DFT results

formula  symmetry  system  theory  remark  result  lab value
InZnPS  R3m  -  DFT-LDA  -  theoretical band gap Eg 0.7 eV  -
MoAl2  P4/mmm  -1.5% biaxial strain in the (001) plane  DFT (PBE)  -  strain along the (001) plane normal 0.805 %  -
Sc₂Ge₂Te₅  P3̄m1  -0.75% biaxial strain in the (0001) plane  rev-vdW-DF2  -  energy difference ΔE with respect to the unstrained lattice 0.920 meV atom⁻¹; average of the two in-plane principal stresses (tension taken as positive) -0.654 GPa  -
rock-salt ScN  Fm-3m  -  DFT (PBEsol)  -  crystallographic density Dx 4.397 g/cc; average nearest-neighbor distance 2.233 Å; lattice parameter a 4.466 Å; mean distance between the scandium site and the 6 closest atoms 2.233 Å  density = 4.21 g/cm³ (cubic, theoretical (fully dense) density), a = 4.505 Å (NaCl type)
PtCoFe₂  R3m  -  DFT-LDA  -  electronic density of states near the Fermi level (within about 0.2 eV) 1.096 states/eV per atom; mean carrier speed at the Fermi energy 2.593 10⁵ m/s; spin polarization near the Fermi level -56.56 %; largest local spin magnetic moment μ_spin 2.729 Bohr magnetons  -
Al₃B₄N₆P  Imm2  +2% biaxial strain in the (100) plane  MACE-MPA-0 (machine-learned potential)  -  energy difference ΔE with respect to the unstrained lattice 10.58 meV atom⁻¹; average of the two in-plane principal stresses (tension taken as positive) 9.583 GPa  -
In₂PAs  F4̄3m  -  PET-OMAD-S (machine-learned potential)  -  ΔEf -0.2 eV atom⁻¹  -
MnCrAs₂  Pmc2₁  -  DFT (PBEsol)  -  ΔEf -0.3 eV atom⁻¹  -
HgCd₄S₅  P3m1  P3m1 order with 20% unlike pairs  DFT (r2SCAN)  -  theoretical band gap Eg 0.8 eV  -
Ge₂SiN₄  Cc  +1.5% biaxial strain in the (100) plane  DFT (PBEsol)  -  theoretical lowest direct bandgap 2.504 eV  -
Na3LiS4  P-3m1  +1.2% biaxial strain in the (0001) plane  DFT (PBEsol)  -  energy difference ΔE with respect to the unstrained lattice 1.260 meV atom⁻¹; average of the two in-plane principal stresses (tension taken as positive) 0.934 GPa  -
Ti₂YKO₆  P4/mmm  -  DFT (PBE)  doubtful  average electron effective mass 0.59 m_e  -
TiSn3O8  Immm  -4.5% uniaxial strain along [100]  PET-MAD-S 1.6 (machine-learned potential)  -  mean atomic volume 12 Å³ per atom  -
SrBaF₄  P4/mmm  +1% biaxial strain in the (100) plane  DFT (PBE)  -  static dielectric constant ε0 9  -
SnGe₃Si₂N₈  Pm  +2.4% uniaxial strain along [100]  MACE-MPA-0 (machine-learned potential)  -  energy difference ΔE with respect to the unstrained lattice 3.189 meV atom⁻¹; stress along the uniaxial loading direction (positive for tension) 3.442 GPa  -
Mn₂SrAs₂  P3̄m1  -1.6% biaxial strain in the (0001) plane  DFT (PBE)  -  lattice parameter a 4.154 Å; length of lattice vector c 7.347 Å; crystallographic density Dx 5.255 g/cc; average nearest-neighbor distance 2.575 Å; distance from strontium to the closest atom in its first coordination shell 3.143 Å; maximum first-shell Sr–neighbour separation r_max 3.143 Å  Mn2SrAs2 (trigonal, corrugated honeycomb Mn layers, P-3m1): a = 4.29, c = 7.24 Å (single crystal, 5 K, single-crystal neutron diffraction)